At the PET-OMat-S (machine-learned potential) level, Sr2ZnAl (R3m) shows an elastic stiffness c44 of 8.53 GPa, a Poisson's ratio from the Hill-averaged bulk and shear moduli of 0.319, a longitudinal sound velocity v<sub>l</sub> (polycrystalline) of 3.465 km s⁻¹, a shear sound speed (polycrystalline) of 1.788 km s⁻¹ and a Debye characteristic temperature from elastic data of 180.6 K. According to LDA, Bi<sub>3</sub>Sb<sub>2</sub>Te (P-3m1) has a bulk elastic modulus of 59 GPa. At the GAM level, ZnHfN<sub>2</sub> (R-3m) shows an elastic stiffness c44 of 5.65 GPa. At the PBEsol level, In4NPSbAs (I-4) shows a bulk elastic modulus of 67 GPa. At the r2SCAN+D3(BJ) level, YBiSe2F2 (Pm) shows a frequency of the highest optical mode at Γ in the computed cell of 372.0 cm⁻¹ and an alloy formation enthalpy from the P3m1 parent compounds BiSeF and YSeF of -14.24 meV per atom. According to r2SCAN, CsKAg<sub>2</sub>O<sub>4</sub> (C2) has a frequency of the highest optical mode at Γ in the computed cell of 594.4 cm⁻¹ and an alloy formation enthalpy from the C2/c parent compounds CsAgO<sub>2</sub> and KAgO<sub>2</sub> of 21.57 meV per atom. At the LDA level, CsClF6 (R-3) (+0.8% biaxial strain in the (0001) plane) shows a calculated band-gap energy of 3.45 eV. According to PBEsol, Ti2ZrAl5 (I4/mmm) has an E<sub>f</sub> of -0.48 eV atom⁻¹. According to PBEsol, Sr<sub>2</sub>ZnO<sub>2</sub>Br<sub>2</sub> (C2/m) (under biaxial strain of +1% in the (100) plane, other dimensions fixed) has a lowest Γ-point phonon frequency excluding acoustic modes (imaginary reported as negative) of 56.40 cm⁻¹, a one-third of the trace of the high-frequency dielectric tensor of 3.845 and a n<sub>∞</sub> (orientational average) of 1.961. At the SevenNet-l3i5 (machine-learned potential) level, LiTaO<sub>3</sub> (Cmmm) shows an E<sub>f</sub> of -2.54 eV atom⁻¹. In experiments on LiTaO3 (hexagonal, R3c), the formation enthalpy is -1419.2 kJ/mol (298 K). According to r2SCAN, Ca<sub>2</sub>Pd<sub>2</sub>Ag (Immm) has a room-temperature resistivity of 7.2 μΩ·cm. At the PET-OMat-S (machine-learned potential) level, BaCaSb (P4/nmm) (remark: without LO-TO splitting) shows a highest optical phonon frequency at Γ of 194 cm⁻¹. At the SevenNet-0 (machine-learned potential) level, HfTaNbC<sub>3</sub> (Imm2) (under uniaxial strain of -1% in the [100] direction) (remark: without LO-TO splitting) shows a highest optical phonon frequency at Γ of 573 cm⁻¹. At the RS-DDH level, CaC4Se4 (I41/amd) shows a calculated minimum vertical band gap of 1.897 eV. At the PET-OMat-S (machine-learned potential) level, NiPt<sub>2</sub>Pd (P4/mmm) shows a G<sub>Hill</sub> of 68.23 GPa, a Young's modulus E in the Hill approximation of 184.5 GPa, an elastic stiffness c11 of 325.2 GPa, an elastic stiffness c12 of 141.1 GPa, an elastic stiffness c13 of 174.7 GPa and an elastic stiffness c33 of 249.0 GPa. According to PBEsol, AgAlS<sub>2</sub> (P3m1) (under biaxial strain of -1% in the (10-10) plane) has a lowest Γ-point phonon frequency excluding acoustic modes (imaginary reported as negative) of 50.82 cm⁻¹. At the HSE06 level, SrZnCdF6 (P312) shows an E<sub>f</sub> of -2.94 eV atom⁻¹. According to r2SCAN, VBiTe (Pmn2<sub>1</sub>) (remark: not the ground state) has a crystallographic density D<sub>x</sub> of 8.114 g/cm3, a mean nearest-neighbour distance of 2.766 Å, a lattice parameter a of 3.732 Å, a cell length b of 6.029 Å, a cell parameter along the c axis of 7.050 Å and a mean V-site bond distance (CN = 6) of 2.817 Å. According to PBEsol, tetragonal Sr₄SbPBr₂ (I4̄m2) (remark: doubtful) has a one-third of the trace of the high-frequency dielectric tensor of 6.649 and a n<sub>∞</sub> (orientational average) of 2.579. According to PBEsol, Ta<sub>6</sub>GaSi (Pm-3) has a calculated band-gap energy of 0.00 eV. At the GFN1-xTB (tight binding) level, 4H-SiC (P63mc) shows a cell volume per atom of 11.3 Å^3/atom. Measurements on SiC (R3m) find a volume of 10.35 Å³/atom (diffraction). At the rSCAN level, Hg4S3Te (Cm) (remark: doubtful: it includes the strain energy of another functional's geometry) shows an E<sub>f</sub> of -0.18 eV atom⁻¹. According to r2SCAN, SrSnO<sub>3</sub> (R-3) (remark: without LO-TO splitting) has a highest optical phonon frequency at Γ of 618 cm⁻¹. At the HSE06 level, CdSe (P2<sub>1</sub>/m) (at 1.5 gigapascals) shows a cell volume per atom of 28.7 Å^3/atom. In experiments on CdSe (P63mc) at ambient pressure, the volume is 28.05 Å³/atom (diffraction).